Crystal	Space group	Theory	Calculated least direct gap [eV]	experimental value
LiInSi2O6	Cc	DFT-r2SCAN	3.94	-
dibasic lead sulfate (Pb₃O₂(SO₄))	Cmcm	DFT-HSE06	3.90	-
CuReN2	P63/mmc	DFT-HSE06	1.39	-
BiMnS₂Cl	Pnma	DFT-r2SCAN	1.66	-
Cd13Sb10	P-1	DFT-HSE06	0.56	-
V4SeS7	P63mc	DFT-HSE06	0.98	-
stishovite (silica)	-	DFT-HSE06	7.66	optical gap = 8.75 eV (single crystal, 290 K, optical absorption threshold)
Mn2RuBr7	C2/m	DFT-r2SCAN	0.55	-